| crystal | symmetry | case | lab value | theory | remark | result |
|---|---|---|---|---|---|---|
| InAlN2 | P3m1 | at 6 GPa | Al0.5In0.5N (alloy, wurtzite, P63mc): optical gap = 2.56 eV (film, sputtered on sapphire, degenerate n-type 10^20-10^21 cm-3, Burstein-Moss shifted) | MN15 | - | computed minimum vertical band gap 3.861 eV |
| BaC2N2Se2 | C2/c | - | - | LMBJ | - | computed minimum vertical band gap 4.521 eV |
| HfGe3O8 | C2/m | - | - | HSE06 | - | computed minimum vertical band gap 3.957 eV |
| CuLa2LiO2S2 | P-4m2 | - | - | GW (G0W0 from HSE06) | - | computed minimum vertical band gap 3.526 eV |
| PbSe2 | Pa-3 | (111) in-plane biaxial strain of +2.4%, no out-of-plane cell relaxation | - | HSE06 | - | computed minimum vertical band gap 1.311 eV; strain-induced change in total energy 8.965 meV per atom; avg. in-plane stress (+ = tension) 1.807 GPa |
| SrCaCdTeO6 | Cm | on the lattice of SrCaMgTeO6 | - | HSE06 | - | computed minimum vertical band gap 4.283 eV |
| Mg2CdHgZnSe5 | Cm | on the lattice of Mg2CdHgZnS5 | - | r2SCAN | - | computed minimum vertical band gap 1.835 eV |
| ZnO | I4/m | - | ZnO (adamantine, P63mc): band gap = 3.3 eV (300 K) | HSE06 | - | computed minimum vertical band gap 2.781 eV |
| SnO2 | Pbca | - | SnO2 (rutile, P42/mnm): band gap = 3.5 eV | HSE06 | - | computed minimum vertical band gap 3.099 eV |
| wurtzite AlAs | P63mc | -1.2% uniaxial strain along [0001] | unstrained AlAs (F-43m): smallest direct gap = 3.1 eV (0 K, at zone centre) | PBEsol+D3 | - | computed minimum vertical band gap 1.633 eV |
| Zn4O3S | I-42m | at 12 gigapascals | - | vdW-DF3-opt1 | - | computed minimum vertical band gap 0.923 eV |
| ordered Mo0.25W0.75S2 | P-6m2 | - | Mo0.25W0.75S2 (alloy, P63/mmc): band gap = 2.27 eV (1 layer, 300 K, scanning tunnelling spectroscopy) | HSE06 | - | computed minimum vertical band gap 2.256 eV |
| Zn7CaS5Se3 | P3m1 | - | - | DSH | - | computed minimum vertical band gap 2.954 eV |
| Sn3NO4F3 | R3 | at 5 GPa | - | HSE06 | doubtful: two programs disagree under PBEsol | computed minimum vertical band gap 2.486 eV |
| ordered Mg0.5Zn0.5S | I4_1/amd | fixed MgCdS2 cell | - | HSE06 | - | computed minimum vertical band gap 2.257 eV |
| ZrSiC2 | P3m1 | at 7.5 gigapascals | - | HSE06 | - | computed minimum vertical band gap 1.367 eV |
| CuBOSe | Cc | at 6 GPa | - | HSE06 | - | computed minimum vertical band gap 2.610 eV |
| K3FrCl4 | Cmmm | - | - | HSE06 | - | computed minimum vertical band gap 5.919 eV |
| CuRbCs4O2Se | P4/mmm | - | - | r2SCAN | - | computed minimum vertical band gap 1.051 eV |
| Na2AlGaS4 | I-4 | - | - | GW (G0W0 from PBEsol) | - | computed minimum vertical band gap 4.677 eV |
| ZnSrO2 | R-3m | +1.2% isotropic strain within the (0001) plane | ZnSrO2 (Pnma): band gap = 3.95 eV (nanostructure, optical absorption edge) | HSE06 | - | computed minimum vertical band gap 4.397 eV; strain-induced change in total energy 1.368 meV per atom; avg. in-plane stress (+ = tension) 1.090 GPa |
| FeSi-type RuSi | P213 | -0.5% uniaxial strain along [110] | unstrained RuSi (P213): band gap = 0.31 eV (activated resistivity) | TPSSh | - | computed minimum vertical band gap 0.794 eV |
| cubic antiperovskite Mg3NP | - | - | - | HSE06 | - | computed minimum vertical band gap 2.512 eV |
| AlN | R3m | - | AlN (F-43m): smallest direct gap = 5.93 eV (film, spectroscopic ellipsometry) | HSE12 | - | computed minimum vertical band gap 6.015 eV |
| Zn2Be2TeSe3 | Pm | -2% isotropic strain within the (100) plane | - | optB88-vdW | - | computed minimum vertical band gap 1.241 eV |
| Cd3Zn3SeTe5 | P3m1 | +3% uniaxial strain along [0001] | - | LDA | doubtful: the gap is so narrow that the bands may be crossed or inverted | computed minimum vertical band gap 0.067 eV |
| stannite Cu2CdSnSe4 | I-42m | +3% uniaxial strain along [001] | unstrained Cu2CdSnSe4 (I-42m): band gap = 0.96 eV | HSEsol | - | computed minimum vertical band gap 0.652 eV; strain-induced change in total energy 2.792 meV per atom; uniaxial stress (tension positive) 1.303 GPa |
| CuK5SbAs | R3m | - | - | r²SCAN+D3(BJ)+SOC | - | computed minimum vertical band gap 1.344 eV |
| HfSnS4 | I-4 | - | - | HSE06 | - | computed minimum vertical band gap 2.725 eV |
| rock-salt CdS | - | -1% isotropic strain within the (110) plane | unstrained CdS (hexagonal, P63mc): band gap = 2.42 eV | r2SCAN | - | computed minimum vertical band gap 2.373 eV |
| AgCs4I3 | Cmmm | at 8 gigapascals | - | rSCAN | - | computed minimum vertical band gap 1.126 eV |
| AgIO3 | R3m | - | AgIO3 (Pca21): band gap = 3.4 eV (approximate value) | evGW0@r²SCAN | - | computed minimum vertical band gap 4.037 eV |